Calculated properties

PBEsol run on Sc₂MnPt₉ (P4/mmm) finished: average volume per atom = 15.1 Å^3/atom
PBEsol run on W₂Ta₃Ni (P4/mmm), +6.75% shear strain between [001] and [100] finished: calculated band gap Eg = 0.00 eV
r2SCAN run on Cu₂Al₅ (R3̄m) finished: average volume per atom = 14.4 Å^3/atom
PBEsol+D3 run on CF₄ (Cmc2₁) finished: CBM effective mass = 2.36 mₑ
PBEsol run on D019 Fe₃Ga finished: average volume per atom = 11.6 Å^3/atom; vs measured: Fe3Ga (Pm-3m): volume 12.67 Å³/atom (diffraction)
SCAN run on CaCo₅ (P6/mmm) finished: magnetic moment = 1.46 μB per atom
SevenNet-0 (machine-learned potential) run on CaPdAl2Ge (I4mm) finished: compression modulus = 71 GPa
r2SCAN run on NbW₂AlC₂ (P6₃/mmc) finished: E_form = -0.24 eV/atom
G0W0+BSE run on C₂H₁₂F₆N₆Ti (C2/m), +2.4% biaxial strain in the (001) plane (remark: doubtful: the cells may be in different spin or electronic states, so their differences needn't come from the stated change) finished: binding energy E_bind of the lowest momentum-direct exciton = 1.759 eV
r2SCAN run on BaSr₂CdSb₂O (I4mm) finished: ρ = 5.296 g/cm^3, mean NN distance = 2.757 angstrom, cell parameter a = 4.984 angstrom, lattice parameter c = 17.28 angstrom, average distance from the Cd site to its first coordination shell = 2.868 angstrom
MS1 run on MoIr (Pnma), -3% uniaxial strain along [001] finished: electronic density of states near the Fermi level (within about 0.4 eV) = 0.736 states/eV per atom
PET-OMat-S (machine-learned potential) run on AuCu₂Sn₄ (R3̄m) finished: elastic constant C44 = 23.34 GPa, ν_VRH = 0.365, longitudinal sound velocity vl (polycrystalline) = 3.336 km/s, S-wave velocity of the polycrystalline material = 1.536 km/s, Debye temperature (elastic) = 184.0 K